* InBSb2 (R3m): DFT (PBE) density of states within about 0.2 eV of the Fermi level 0.202 states/eV per atom
* CdHgZnS3 (P3m1), ε_biax = -1% in the (0001) plane: DFT (PBE) lowest optical phonon at the zone centre (negative if imaginary) 28.29 cm⁻¹
* ScGaO3 (P63/mmc): rSCAN (remark: doubtful: it includes the strain energy of another functional's geometry) energy relative to the C2/m structure -82.39 meV/atom
* MoSSe (P-6m2), +1.5% (0001) biaxial strain, out-of-plane dimension fixed: DFT-LDA (remark: without LO-TO splitting) highest zone-center phonon frequency 455 cm⁻¹ [experiment: MoSSe (Janus 2H-type monolayer, P3m1): highest zone-centre phonon = 444 cm⁻¹ (monolayer, 10 K, Raman)]
* hcp Rh (P63/mmc), +1% uniaxial strain along [0001], other dimensions held: r2SCAN meta-GGA density of states within about 0.2 eV of the Fermi level 1.658 states/eV per atom, energy relative to the unstrained cell 1.866 meV/atom, uniaxial stress, positive in tension 4.245 GPa
* L12 ScPd3 (Pm-3m): DFT (PBEsol) (remark: without LO-TO splitting) highest zone-center phonon frequency 218 cm⁻¹
* Cd2SSe (P3m1), ε_biax = +1% in the (0001) plane: Stillinger-Weber (force field) volume 26.6 Å³ per atom
* Pd2ScHg (Fm-3m): DFT (PBEsol) (remark: doubtful: it includes the strain energy of another functional's geometry) formation energy -0.68 eV per atom